DFT results

Calculations on AgBiOSe in P4/nmm with hybrid DFT (HSE06) yield a mean atomic volume of 19.0 Å^3/atom.
Calculations on HfRu2Sb2 in I4/mmm with hybrid DFT (HSE06) yield a mean atomic volume of 19.5 Å^3/atom.
With PET-OMAD-S+D3(BJ) (machine-learned potential), we obtain for Ga2Al2As3Sb in C2 (-2% biaxial strain in the (001) plane) a mean atomic volume of 22.9 Å^3/atom.
Calculations on MoPt2 in Immm with PET-OMat-S (machine-learned potential) yield a mean atomic volume of 15.4 Å^3/atom. When it is measured, the volume is 15.06 Å³/atom (diffraction).
Calculations on CdHgZn2S4 in P-42m with SOGGA yield a mean atomic volume of 21.8 Å^3/atom.
Calculations on MgZn2SeTe2 in I-4m2 with hybrid DFT (HSE06) yield a mean atomic volume of 28.4 Å^3/atom.
With TM, we obtain for Rb2GeF4Br2 in I4/mmm a mean atomic volume of 24.3 Å^3/atom.
With r2SCAN+rVV10, we obtain for Ta2WSnTe8 in P3m1 a mean atomic volume of 28.1 Å^3/atom.
With hybrid DFT (HSE06), we obtain for Hf2PdNi3Al2 in P-4m2 a mean atomic volume of 14.5 Å^3/atom.
Calculations on SnPbHgO2Cl2 in Cm with DFT (LDA) yield a mean atomic volume of 19.6 Å^3/atom.
With optB86b-vdW, we obtain for TaNb3C3 in R3m a mean atomic volume of 12.4 Å^3/atom.
Calculations on TiFeCoIn in F-43m with DFT-PBEsol yield a mean atomic volume of 13.3 Å^3/atom.
With vdW-DF2, we obtain for Ir2NiAgAl4 in Cmmm a mean atomic volume of 15.0 Å^3/atom.
With B3LYP, we obtain for Pb3MgSnTe5 in R3m (remark: doubtful: this method may have relaxed the cell to another structure than the given one) a mean atomic volume of 36.8 Å^3/atom.
Calculations on KLi2VSe4 in I-42m with WC yield a mean atomic volume of 25.0 Å^3/atom.
With PET-OMAD-S (machine-learned potential), we obtain for Ti3Pt in Pm-3n (-1% biaxial strain in the (111) plane) a mean atomic volume of 15.2 Å^3/atom. When unstrained Ti3Pt (Pm-3n) is measured, the volume is 15.91 Å³/atom (diffraction).
With PET-OMat-S+D3(BJ) (machine-learned potential), we obtain for SiF4 in I-43m a mean atomic volume of 15.9 Å^3/atom. Experiment gives it a volume of 15.83 Å³/atom (diffraction).
With hybrid DFT (HSE06), we obtain for ScLaAl2Si2 in P-3m1 a mean atomic volume of 20.2 Å^3/atom.
Calculations on In4GaP3Sb2 in R3m (at 8 GPa) with SOGGA11 yield a mean atomic volume of 25.4 Å^3/atom.
Calculations on WMo5 in C2/m with SG4 yield a mean atomic volume of 15.4 Å^3/atom.
With DFT-PBEsol, we obtain for MgCd5S6 in R3 a mean atomic volume of 24.3 Å^3/atom.
Calculations on cadmium metaborate in Cccm with SevenNet-l3i5 (machine-learned potential) yield a mean atomic volume of 9.9 Å^3/atom.
Calculations on SrSnS3 in C2/m with DFT (r2SCAN) yield a mean atomic volume of 24.7 Å^3/atom.
With DFT (r2SCAN), we obtain for GaAlPSb in P-4m2 (at 6 GPa) a mean atomic volume of 22.7 Å^3/atom.
With hybrid DFT (HSE06), we obtain for La2Pt2Zn in Immm a mean atomic volume of 22.9 Å^3/atom.
Calculations on VInSbF6 in P3 (+2% biaxial strain in the (0001) plane) with rVV10 yield a mean atomic volume of 16.5 Å^3/atom.
With DFT-PBEsol, we obtain for HfAg in P2_1/m (remark: doubtful: it relaxed to a cell whose proportions differ from the given one's by over 8%) a mean atomic volume of 19.1 Å^3/atom.
With DFT (r2SCAN), we obtain for CdZn3Se2Te2 in Pm a mean atomic volume of 27.1 Å^3/atom.
With PET-OMAD-S (machine-learned potential), we obtain for SnFBr in P4/nmm a mean atomic volume of 20.8 Å^3/atom.
Calculations on BaSrMg2SeS3 in Pmm2 with DFT-PBEsol yield a mean atomic volume of 24.5 Å^3/atom.
With DFT (LDA), we obtain for Sn3Si2Ge in Cm a mean atomic volume of 26.1 Å^3/atom.
Calculations on CuGaI4 in I-4 (at 2 GPa) with DFT-PBEsol yield a mean atomic volume of 31.2 Å^3/atom. In the lab, CuGaI4 (I-4) at ambient pressure shows a volume of 35.91 Å³/atom (diffraction).